First-principles data

| formula | symmetry | system | theory | remark | result | measured |
|---|---|---|---|---|---|---|
| BaScV2O8 | No. 164 | neutral O-site vacancy (v_O) (1-fold site), 36-atom host supercell, chemical potentials taken from the elemental phases | PBEsol | doubtful | defect formation energy -1.43 eV | - |
| Fe5Ni3 | No. 160 | - | BEEF-vdW | - | average DOS within approximately ±0.4 eV of the Fermi level 1.081 states/eV per atom; spin polarisation in the vicinity of the Fermi level -57.30 %; largest on-site spin moment 2.597 Bohr magnetons | - |
| WSi | P4/nmm | (100) surface, 11.0 Å film | LDA | doubtful: it includes the strain energy of another functional's geometry | surface energy 3.42 J/m² | - |
| YRhAu2 | I-4m2 | - | r2SCAN | - | cell parameter a 4.203 Å; lattice constant c 8.306 Å | - |
| ZrCu2Zn10 | P-1 | Au substituting for Zn (10-fold site), 1 in 20 | r2SCAN | - | average DOS within approximately ±0.4 eV of the Fermi level 0.294 states/eV per atom | - |
| chalcopyrite CuGaTe2 | - | Mo dopant on a Cu site (Mo_Cu), on 1 of 16 sublattice sites | N12 | doubtful: it includes the strain energy of another functional's geometry | substitution energy 3.20 eV | - |
| Y2GaSnGe | No. 11 | Li dopant on a Ga site (Li_Ga), on 1 of 6 sublattice sites | r2SCAN+SOC | - | average DOS within approximately ±0.4 eV of the Fermi level 0.493 states/eV per atom | - |
| HfSe3 | No. 11 | 2D sheet, 3 ML | r2SCAN+D3(BJ) | - | cleavage energy 0.39 J/m² | - |
| Ca2Rh | No. 225 | (111) facet, 7.9 Å thick layer | r2SCAN+D3(BJ)-ATM+SOC | - | average DOS within approximately ±0.2 eV of the Fermi level 0.815 states/eV per atom | - |
| orthorhombic CaZrO3 | No. 62 | - | vdW-DF2 | doubtful: it includes the strain energy of another functional's geometry | E_f -3.68 eV atom⁻¹ | formation enthalpy = -1767 kJ/mol (298 K, Kubaschewski's thermochemical tables) |
| ordered LiSi1.5Ge0.5As3 | No. 1 | - | r2SCAN | - | Hill shear modulus 30.07 GPa; VRH-averaged elastic modulus E 76.31 GPa; excess enthalpy over a mechanical mixture of Imm2 LiGe2As3 and Imm2 LiSi2As3 -0.056 meV per atom; Voigt-Reuss-Hill Poisson ratio ν_VRH 0.269; aggregate compressional wave velocity VP 4.923 km s⁻¹; polycrystalline transverse sound velocity 2.768 km s⁻¹ | - |
| Ti3RhCo8 | P2/m | - | r2SCAN | doubtful: two programs disagree under PBEsol | net magnetization 0.71 μB/atom | - |